InN (space group P-6m2) was studied in LDA, where its volume equals 12.7 Å³/atom. As measured, InN (P63mc) has a volume of 15.39 Å³/atom (diffraction).

Within PBEsol, magnesium aluminum oxide (space group R3m) is found to have a formation energy of -3.04 eV/atom. Experimentally, MgAl2O4 (Fd-3m) has a formation enthalpy of -2299.1 kJ/mol, or -3.4041 eV/atom (298.15 K, oxide melt solution calorimetry).

β-K2SO4-type dibarium silicate (at a pressure of 6 GPa) was studied in PBE (remark: doubtful), where its hole mass (harmonic mean over directions) equals 2.366 m_e.

titanium orthosilicate (space group Cmmm) (+4.5% uniaxial deformation along [001], cell otherwise fixed) was studied in GW (G0W0 from PBE), where its computed smallest direct gap equals 2.760 eV.

Within HSE06@PBE, HfS4Zr (space group P-3m1) (uniaxially strained by -1.6% along [1-100]) is found to have a computed smallest direct gap of 2.543 eV.

Within PBEsol, Ba2ZrTiO6 (space group P4/mmm) (+2.4% biaxial strain in the (001) plane) is found to have a lattice constant a of 5.902 Å, a lattice constant c of 4.057 Å, a density of 5.989 g/cm³, a mean distance to the nearest neighbour of 2.202 Å, a shortest distance from Zr to its first shell of neighbours of 2.028 Å and a longest distance from Zr to its first shell of neighbours of 2.150 Å.

Within PET-MAD-S 1.6 (machine-learned potential), chalcopyrite silver indium diselenide (space group I-42d) is found to have a volume of 28.0 Å³/atom. When AgInSe2 (I-42d) is measured, the volume is 27.27 Å³/atom (diffraction).

PtS2 (space group Pa-3) was studied in SevenNet-0 (machine-learned potential) (remark: doubtful: it includes the strain energy of another functional's geometry), where its energy relative to the P63mc structure equals 98.59 meV/atom.